Simulation summary

Within r2SCAN+rVV10, K₃NaSn₂Se [Fd3̄m] is found to have a bulk modulus of 15 GPa. Na₄Mn₁₁O₂₄ [C2/m] was studied in r2SCAN+U, where its elongation of the equilibrium shape equals 1.02, its flatness of the equilibrium shape equals 3.1, its share of the equilibrium shape on its main form of face equals 57 %, its mean surface energy of the equilibrium shape equals 0.67 J/m² and its formation energy of a 5 nm particle equals -1.798 eV per atom. LiZn₈InSe₇S₃ [P2/m] was studied in r2SCAN+rVV10, where its bulk modulus equals 52 GPa. Within r2SCAN, NaRuO₃ [R3̄] is found to have a shear modulus of 38 GPa and a Young's modulus of 100 GPa. Within HSE06, P4O6 [P21/m] is found to have a computed band gap of 4.83 eV. Within r2SCAN+U+rVV10, ilmenite-type MnGeO3 [R-3] is found to have a computed least direct gap of 2.65 eV. Li2SbAsO6 [R3] was studied in G0W0@r2SCAN (with r2SCAN's spin-orbit coupling added), where its computed least direct gap by G0W0 with spin-orbit coupling equals 6.40 eV and its computed excess of the least direct gap over the band gap by G0W0 with spin-orbit coupling equals 0.21 eV. Mn2CrSbO6 [R32] was studied in r2SCAN+U, where its volume equals 11.2 Å³ per atom. In experiments on Mn2CrSbO6 (P21/c), the volume is 10.63 Å³/atom (300 K, diffraction). Within r2SCAN, clinoenstatite (MgSiO₃) is found to have a bulk modulus of 116 GPa. As measured, it has a bulk modulus of 111 GPa (clinoenstatite P21/c). Within r2SCAN, ZrAl₂Sn [I4/mmm] is found to have a shear modulus of 66 GPa and a Young's modulus of 164 GPa. Within r2SCAN+rVV10, KBaBi(BO₃)₂ [R3̄m] is found to have an energy of formation of -2.43 eV per atom. Within r2SCAN, Co₄GeP₃(100) surface [P2₁/m] (remark: on (100), next to Co) is found to have a barrier to splitting adsorbed H2 in r2SCAN of 0.05 eV and a transition-state energy for splitting H2 in r2SCAN of -0.38 eV. CdSnF₆ [R3̄] was studied in TASK, where its computed excess of the least direct gap over the band gap in TASK equals 0.00 eV. Within r2SCAN, HoWO4Cl [P4/nmm] is found to have a bulk modulus of 52 GPa. Ag3Cr4S8 [R3m] was studied in r2SCAN (remark: the magnetic order is undecided), where its net moment equals 0.73 μB per atom. Within r2SCAN+U, V2SiO4 [Fd-3m] is found to have a bulk modulus of 204 GPa. Within r2SCAN, CuMg₂InSe₄ [Cm] is found to have an electronic permittivity by r2SCAN of 7.46. Within r2SCAN, melilite-type Ba₂ZnGe₂OS₆(110) surface is found to have a surface energy of 0.51 J/m². Within HSE06, FeSbO₄ [I4₁md] is found to have a largest atomic moment of 4.04 μB, a magnetisation of 0.00 T and a lead of parallel spins over the best other order of -94 meV per magnetic atom. AgNi2O4 [P2/m] was studied in r2SCAN (remark: the magnetic order is undecided), where its largest atomic moment equals 0.94 μB, its magnetisation equals 0.14 T, its size of the spin polarisation at Fermi level equals 98 % and its lead of parallel spins over the best other order equals 4 meV per magnetic atom. Within HSE06, antifluorite Be₂C is found to have a computed least direct gap of 5.14 eV. Within r2SCAN, CaYPd₆ [Fm3̄m] is found to have a volume of 17.1 Å³ per atom. HgW₄S₈ [R3̄m] was studied in r2SCAN, where its shear modulus equals 26 GPa and its Young's modulus equals 66 GPa. Within HSE06, RhAs [Pnma] is found to have a volume of 15.3 Å³ per atom. When it is measured, the volume is 15.09 Å³/atom (diffraction).